formula	space group	case	theory	remark	result	observed
BeMg3Te4	I-42m	-	PBEsol	-	calculated lowest direct bandgap 2.376 eV	-
CdLi$_2$S$_4$Sn	I$\bar{4}$2m	-	RS-DDH	-	calculated energy gap 3.4 eV	CdLi2S4Sn (Pmn21): optical gap = 3.26 eV (diffuse-reflectance spectroscopy)
S$_3$Sb$_6$Se$_2$Te$_4$	Cm	1.5 GPa	rVV10	-	longest Te–neighbour distance in the first coordination sphere 3.191 Å; ΔV/V -3.925 %	-
O$_2$Ti(B)	-	+1% strain applied along the [010] axis	GFN1-xTB (tight binding)	-	mean atomic volume 11 Å³ per atom	unstrained TiO2 (P42/mnm): volume = 10.41 Å³/atom (diffraction)
Li2YScSe2S2	P2/m	-	PET-OMat-S (machine-learned potential)	-	mean atomic volume 21 Å³ per atom	-
F$_8$KP$_2$Rb	C2	at the lattice parameters of RbKAs$_2$F$_8$	PBEsol	without LO-TO splitting	highest-frequency Γ mode without LO–TO splitting 782 1/cm	-
Hg$_3$S$_2$Se	C2/c	-	r2SCAN+rVV10	-	CBM effective mass 0.29 m₀	-
TaRu5Si4	P4/mmm	at 2 GPa	PET-MAD-S 1.6 (machine-learned potential)	without LO-TO splitting	highest-frequency Γ mode without LO–TO splitting 439 1/cm	-
Ga2BP3	Imm2	-	TPSS	doubtful: it includes the strain energy of another functional's geometry	ΔE$_f$ -0.3 eV atom⁻¹	-
CaO$_8$P$_2$Si	C2/m	-	PBEsol	-	min. optical phonon freq. at Γ (imag. as negative) 23.42 1/cm; direction-averaged optical dielectric constant 2.939; zero-frequency electronic refractive index (directional average) 1.714	-
Br$_6$Cs$_2$SrZn	Fm$\bar{3}$m	-	MACE-MPA-0 (machine-learned potential)	-	compression modulus 21 GPa	-
GaB3As3Bi	P3m1	-	HSE06	-	calculated lowest direct bandgap 0.694 eV; hole conductivity effective mass (directional harmonic mean) 0.214 m₀; arithmetic mean of the Voigt and Reuss shear moduli 83.14 GPa; aggregate Young's modulus Y (VRH) 196.0 GPa; C$_{11}$ 217.1 GPa; C$_{12}$ 44.57 GPa	-
Fe3PtB2	Fmm2	-	PBEsol	-	min. optical phonon freq. at Γ (imag. as negative) 47.07 1/cm	-
La$_4$Na$_2$OS$_{11}$Ta$_2$	P1	-	PBEsol	-	CBM effective mass 0.83 m₀	-
C$_3$NbTaTi	Imm2	-	PBEsol	-	min. optical phonon freq. at Γ (imag. as negative) 168.9 1/cm; EPC constant λ 0.554; electronic MFP λ$_e$ (T = 300 K) 5.923 nm	-
Hf$_3$SeTe	Cmcm	-	rVV10	-	ΔE$_f$ -0.7 eV atom⁻¹	-
GeNiPd	P4/nmm	uniaxially strained by +1% along [001], zero transverse strain	r²SCAN	-	mean nearest-neighbour distance 2.404 Å; distance from nickel to the closest atom in its first coordination shell 2.366 Å; longest Ni–neighbour distance in the first coordination sphere 2.552 Å	-
CuTa$_2$V	P4$_2$/mmc	-	SevenNet-0 (machine-learned potential)	-	mean atomic volume 16 Å³ per atom	-
BCa$_3$O$_3$P	P6$_3$/mmc	-	PBEsol	-	C$_{33}$ 101.9 GPa; C$_{44}$ 36.13 GPa; isotropic Poisson ratio (VRH) 0.228; longitudinal wave velocity of the polycrystalline aggregate 6.985 km s⁻¹; transverse sound velocity v$_t$ of the polycrystalline aggregate 4.145 km s⁻¹; Debye temperature (elastic) 541.3 K	-
B$_2$Ir$_2$RhSc	Cmmm	-	r²SCAN	-	a-axis lattice constant 5.412 Å; lattice constant b 9.296 Å; unit-cell parameter c 3.043 Å; mass per unit volume 12.02 g/cm³; mean nearest-neighbour distance 2.318 Å	-
TiAs	P-6m2	-2% biaxial strain in the (0001) plane	PBEsol	-	mean atomic volume 17 Å³ per atom	-
Sr2AuP	R-3m	-	r²SCAN	without LO-TO splitting	highest-frequency Γ mode without LO–TO splitting 216 1/cm	-
C$_2$CuNa	P4/mmm	-1% strain applied along the [100] axis	PBEsol	-	strain energy E$_s$ 0.198 meV/atom; uniaxial tensile stress (negative in compression) -0.377 GPa	-
HfNb$_2$Te$_6$	P$\bar{3}$1m	-	PET-OMat-S (machine-learned potential)	doubtful: it includes the strain energy of another functional's geometry	ΔE$_f$ -0.5 eV atom⁻¹	-